{"formula": "PbBi2Te4", "sg": "I-4m2", "case": "at 3 GPa", "xc": "MACE-MPA-0 (machine-learned potential)", "average volume per atom [Å³/atom]": 34.3}
{"formula": "trigonal IrCuAl", "sg": "P3m1", "case": "lattice fixed to that of CoCuAl", "xc": "r2SCAN meta-GGA", "electronic density of states at the Fermi level N(EF) [states/eV per atom]": 0.423, "average electron speed at the Fermi level [10⁵ m/s]": 6.144}
{"formula": "monoclinic TiWTaC3", "sg": "C2/m", "xc": "PET-OMat-S (machine-learned potential)", "aggregate shear-wave velocity VS [km s⁻¹]": 3.898, "elastic-constant Debye temperature TD [K]": 586.3}
{"formula": "SnGe2SiS5", "sg": "Cm", "xc": "HSE06@PBE", "calculated Eg^dir [eV]": 1.701}
{"formula": "rhombohedral In3Ga2Al2As7", "sg": "R3m", "case": "+1% biaxial strain parallel to (0001)", "xc": "PET-OMat-S (machine-learned potential)", "E_strain [meV per atom]": 1.882, "⟨σ∥⟩ (tension positive) [GPa]": 1.148}
{"formula": "beta-Si3N4", "sg": "P63/m", "case": "+2% biaxial strain in the (10-10) plane, other dimensions held", "xc": "GGA-PBE", "hole conductivity effective mass (directional harmonic mean) [m_e]": 1.001, "E_strain [meV per atom]": 13.99, "⟨σ∥⟩ (tension positive) [GPa]": 10.10}
{"formula": "NbMoSe2Te2", "case": "isolated sheet, strained +3% along both in-plane axes", "xc": "r²SCAN+rVV10", "average DOS within approximately ±0.2 eV of the Fermi level [states/eV per atom]": 0.475}
{"formula": "LiPdGa2", "sg": "Pm-3m", "measured": "LiPdGa2 (Fm-3m): volume = 13.87 Å³/atom (diffraction)", "xc": "SevenNet-l3i5 (machine-learned potential)", "average volume per atom [Å³/atom]": 15.4}
{"formula": "Sb10Se3", "sg": "R-3m", "xc": "r²SCAN+rVV10", "average DOS within approximately ±0.4 eV of the Fermi level [states/eV per atom]": 0.160}
{"formula": "trigonal ordered Ge0.25Si0.75", "sg": "P3m1", "xc": "GGA-PBEsol", "lattice parameter a [Å]": 3.862, "unit-cell parameter c [Å]": 6.378, "D_calc [g/cm^3]": 3.163, "average nearest-neighbor distance [Å]": 2.366, "minimum first-shell coordination distance d_min of Si [Å]": 2.360, "distance from Si to its farthest first-shell neighbor [Å]": 2.410}
{"formula": "CrCo3Tl2Se4", "sg": "P-4m2", "case": "+3.6% shear strain between [110] and [001]", "xc": "DFT-LDA", "remark": "doubtful", "net magnetic moment μ [Bohr magnetons per atom]": 0.37}
{"formula": "monoclinic IrPt2NiSi4", "sg": "Pm", "case": "-3% biaxial strain parallel to (100)", "xc": "DFT-LDA", "lattice parameter a [Å]": 5.512, "lattice parameter b [Å]": 3.380, "unit-cell parameter c [Å]": 5.708, "D_calc [g/cm^3]": 11.76, "average nearest-neighbor distance [Å]": 2.333, "minimum first-shell coordination distance d_min of Ni [Å]": 2.292}